Within r²SCAN, the (11-20) surface of ordered In$_{0.25}$Ga$_{0.5}$Al$_{0.25}$P (P3m1) (3.9 Å film) is found to have a computed bandgap of 2.29 eV. The (010) surface of V$_5$Ru$_6$Si (Cmmm) (6.3 Å film) was studied in HSE06, where its computed bandgap equals 0.00 eV. Within HSEsol, the (110) surface of MgPtCuIn (F-43m) (9.0 Å film) is found to have a computed bandgap of 0.00 eV. The (110) surface of ordered RuGe$_{0.5}$Si$_{0.5}$ (Fm-3m) (6.3 Å film) was studied in HSE06, where its computed bandgap equals 0.00 eV. In the lab, bulk RuGe0.5Si0.5 (alloy, P213) shows a band gap of 0.2 eV (electrical transport). The (100) surface of La2RuZn4 (P4/nmm) (3.5 Å film) was studied in PBEsol, where its computed bandgap equals 0.00 eV. The (010) surface of Ti$_5$FeN$_6$ (C2/m) (8.9 Å film) was studied in HSE06 (remark: not the ground state), where its computed bandgap equals 0.00 eV. Pd$_4$Ag$_3$ (I4/mmm) was studied in HSE06, where its computed bandgap equals 0.00 eV. A free-standing 2D crystal of ordered In$_{0.5}$Ga$_{0.5}$Se$_{0.5}$Te$_{0.5}$ (P3m1) (2 layers) was studied in HISS, where its computed bandgap equals 1.20 eV.